DFT results

1. BAl3PSb3 (R3m): PET-MAD-S 1.6 (machine-learned potential) volume 25.0 Å³/atom
2. SrYAuSTe2 (#63): MS2 (remark: doubtful: it includes the strain energy of another functional's geometry) heat of formation -1.39 eV atom⁻¹
3. Zr3TiP2S4 (#6): HSE06+D3(BJ) near-Fermi-level density of states (DOS, window half-width ≈ 0.2 eV) 0.312 states/eV per atom
4. ordered Mg0.5Hg0.5S (#115): GW (G0W0@r2SCAN) theoretical minimum direct band gap 2.312 eV
5. ordered Mo0.5W0.5S3 (#85): DD-r2SCANH theoretical energy band gap 2.02 eV
6. Zn3TeS2 (#24), +2% biaxial strain in the (001) plane: HISS theoretical energy band gap 2.30 eV
7. InVO4 (#216): HSE volume 26.0 Å³/atom; vs experimental value: InVO4 (Cmcm): volume = 13.53 Å³/atom (diffraction)
8. BiInF6 (#148): PET-MAD-S 1.6 (machine-learned potential) (remark: doubtful: it relaxed to a cell whose proportions differ from the given one's by over 8%) volume 16.3 Å³/atom
9. kesterite Cu2ZnGeTe4, +2% uniaxial strain along [100]: LDA (remark: without LO-TO splitting) highest phonon wavenumber at q = 0 (without LO–TO splitting) 212 1/cm
10. V2Pt (#69): r2SCAN+SOC (remark: without LO-TO splitting) highest phonon wavenumber at q = 0 (without LO–TO splitting) 299 1/cm
11. Mg2CdSe2Te (#36), -3% uniaxial strain along [100]: optB86b-vdW theoretical energy band gap 1.71 eV
12. MgAl2SnO6 (#146): GGA-PBEsol (remark: without LO-TO splitting) highest phonon wavenumber at q = 0 (without LO–TO splitting) 687 1/cm
13. NaCu2VSe4 (P-42m): GGA-PBEsol theoretical energy band gap 0.71 eV
14. ZrSnS2Se2 (Imm2): r²SCAN (remark: without LO-TO splitting) highest phonon wavenumber at q = 0 (without LO–TO splitting) 324 1/cm
15. YZrSb2 (R-3m): r2SCAN+SOC near-Fermi-level density of states (DOS, window half-width ≈ 0.2 eV) 0.529 states/eV per atom, mean magnitude of the group velocity on the Fermi surface 4.863 10⁵ m/s
16. Ca2Au2AsSb (#156): r²SCAN (remark: without LO-TO splitting) highest phonon wavenumber at q = 0 (without LO–TO splitting) 201 1/cm
17. CaMgTl2I6 (#6): rVV10 volume 39.4 Å³/atom
18. Cd2Hg3Zn3Se8 (#156): PET-MAD-S 1.6 (machine-learned potential) volume 26.8 Å³/atom
19. Hf3SSe2Te3 (#156), -4.5% biaxial strain in the (0001) plane, other dimensions held: HSE06+D3(BJ) near-Fermi-level density of states (DOS, window half-width ≈ 0.2 eV) 0.208 states/eV per atom, strain energy E_s 45.75 meV atom⁻¹, average in-plane stress (σ_xx + σ_yy)/2 (tensile > 0) -7.202 GPa
20. delta-AuSn (P63/mmc), +2% uniaxial strain along [1-100]: HISS (remark: doubtful: the k-mesh, or the interpolation on it, may be too coarse; without LO-TO splitting) highest phonon wavenumber at q = 0 (without LO–TO splitting) 159 1/cm
21. Cu2SnO3 (#44): r²SCAN volume 13.0 Å³/atom
22. KIn3As2Te2 (#115): r²SCAN volume 35.5 Å³/atom
23. BaMgN4 (#5): optB88-vdW near-Fermi-level density of states (DOS, window half-width ≈ 0.4 eV) 0.550 states/eV per atom
24. In2AlNAs2 (#8): PET-OMAD-S (machine-learned potential) frequency of the lowest Γ-point optical mode (negative values denote imaginary frequencies) 66.36 1/cm
25. RuNi2Cu (P-6m2): LDA (remark: doubtful: it includes the strain energy of another functional's geometry) heat of formation 0.12 eV atom⁻¹
26. Ta2Nb2As5P3 (#1): SevenNet-0 (machine-learned potential) speed of sound (shear waves, polycrystal) 2.289 km/s, Debye temperature from elastic wave velocities 294.3 K
27. wurtzite AlN (P63mc), +3.38% shear strain between [0001] and [11-20]: GGA-PBEsol strain energy E_s 4.158 meV atom⁻¹, τ_shear 3.766 GPa
28. Cu3Al2 (#139), on the lattice of Pd3Al2: LDA near-Fermi-level density of states (DOS, window half-width ≈ 0.2 eV) 0.230 states/eV per atom
29. MgAg2GeSSe3 (Cm): MS2 electron effective mass 0.13 m_0
30. InAl3As4 (I-42m): PBEsol on HSE06 bands + SOC mean mobility of electrons over crystal directions at 300 K 408.3 cm²/Vs, electron mobility in the ab plane at 300 K 444.3 cm²/Vs, electron mobility along the c axis at 300 K 336.4 cm²/Vs, directionally averaged hole mobility at 300 K 201.1 cm²/Vs, mobility of holes parallel to the basal plane at T = 300 K 215.7 cm²/Vs, hole drift mobility μ_p (∥ c, T = 300 K) 171.9 cm²/Vs
31. AuS (#12), -1.5% biaxial strain in the (100) plane: HSE06+D3 theoretical energy band gap 1.40 eV
32. CuGePS (R3m), +2.25% shear strain between [1-100] and [11-20]: PET-OMAD-S (machine-learned potential) frequency of the lowest Γ-point optical mode (negative values denote imaginary frequencies) 65.76 1/cm